DFT results

Cd3Zn5O8 in Amm2 | MACE-MPA-0 (machine-learned potential) | volume 13.9 A^3/atom
Ga2AlNSb2 in I-4m2, -2% (110) biaxial strain | DFT (PBE) | lattice constant a 3.986 Å | lattice parameter c 17.04 Å | density ρ 5.208 g/cm3 | average nearest-neighbor distance ⟨d_NN⟩ 2.388 Å | distance from antimony to the closest atom in its first coordination shell 2.604 Å | maximum first-shell Sb–neighbour separation r_max 2.632 Å
AgGeN in P63mc | DFT (PBEsol) | formation energy per atom 0.14 eV atom⁻¹
GeS, two-dimensional crystal, in-plane strain: +1.5%, biaxial | DFT (PBEsol) | E_vac − E_CBM 3.32 eV
Mg2AuAg in Fm-3m | DFT (PBE) | N(E) within ~0.2 eV of E_F 0.259 states/eV per atom | mean Fermi speed 12.93 10⁵ m/s
Ca2PbSnO6 in C2/m | DFT (PBE) | volume 13.8 A^3/atom
Pt2Ni2SiGe3 in Pm, biaxially strained by +2% in the (001) plane, cell otherwise fixed | DFT (PBE) | N(E) within ~0.2 eV of E_F 0.346 states/eV per atom
MnBi2Te4, two-dimensional crystal, in-plane strain: +1.5%, biaxial | DFT (PBEsol) | maximum atom-resolved spin moment 4.178 μ_B | strain energy per atom 2.800 meV atom⁻¹ | average in-plane stress (tensile positive) 1.390 N/m
KFe2BiAs in I4mm, +1.5% (100) biaxial strain | DFT (PBEsol) | lattice parameter c 17.01 Å | density ρ 6.788 g/cm3 | average nearest-neighbor distance ⟨d_NN⟩ 2.609 Å | distance from iron to the closest atom in its first coordination shell 2.365 Å | maximum first-shell Fe–neighbour separation r_max 2.689 Å | strain perpendicular to the (100) plane -3.203 %
TaTi3Si2Ge2 in Pmmm | MACE-MPA-0 (machine-learned potential) | B_0 140 GPa
NbReS2Se2 in R3m | PBE+D3(BJ) | N(E) within ~0.2 eV of E_F 0.666 states/eV per atom
Hf4CrN5 in I4/m, -1% (001) biaxial strain | MS2 (remark: doubtful: the cells may be in different spin or electronic states, so their differences needn't come from the stated change) | net magnetic moment μ 0.22 μB/atom
In2TeSe, two-dimensional crystal, in-plane strain: +2.25%, biaxial | r2SCAN meta-GGA (remark: doubtful) | ionization potential 5.66 eV
LaSnPb2 in P4/mmm | DFT (PBEsol) | volume 28.1 A^3/atom
LaNiAl2 in Cmmm, -0.75% (001) biaxial strain | DFT (PBEsol) | strain energy per atom 1.288 meV atom⁻¹ | avg. in-plane stress (+ = tension) -1.414 GPa
BaFe2PbO6 in P4/mmm, -0.8% (001) biaxial strain | MACE-MPA-0 (machine-learned potential) | volume 12.7 A^3/atom
alpha-cristobalite SiO2 in P41212 | non-SCC DFTB (tight binding) | volume 13.5 A^3/atom [observed: volume = 14.27 Å³/atom (296 K, diffraction)]
In in I4/mmm, at 2 GPa | DFT (PBE) | volume 26.2 A^3/atom [observed: In (I4/mmm) at ambient pressure: volume = 26.14 Å³/atom (diffraction)]
LuNbO4 in P-4m2 | DFT (PBE) | density ρ 8.127 g/cm3 | average nearest-neighbor distance ⟨d_NN⟩ 2.068 Å | lattice constant a 3.563 Å | lattice parameter c 5.342 Å | Lu-site bond length averaged over the 4 nearest neighbours 2.129 Å
delta′-Ti2N, at 7.5 GPa | DFT (PBEsol) | relative volume variation -3.613 %
KNaMgF4 in I4mm | PBE+rVV10L (remark: doubtful) | reciprocal of the direction-averaged inverse hole effective mass 4.000 m_0
zinc-blende CdO | PBEsol+U | B_0 105 GPa [observed: CdO (monteponite, Fm-3m): bulk modulus = 148 GPa (298 K, isothermal, K' fixed at 4)]
In3GaN3As in P3m1, +1.5% shear deformation between [0001] and [11-20] | DFT (PBEsol) | lowest zone-center optical phonon frequency (negative if imaginary) 23.53 cm^-1
Sr2NiMoO6 in Fm-3m, at 4.5 GPa | DFT (PBEsol) | net magnetic moment μ 0.20 μB/atom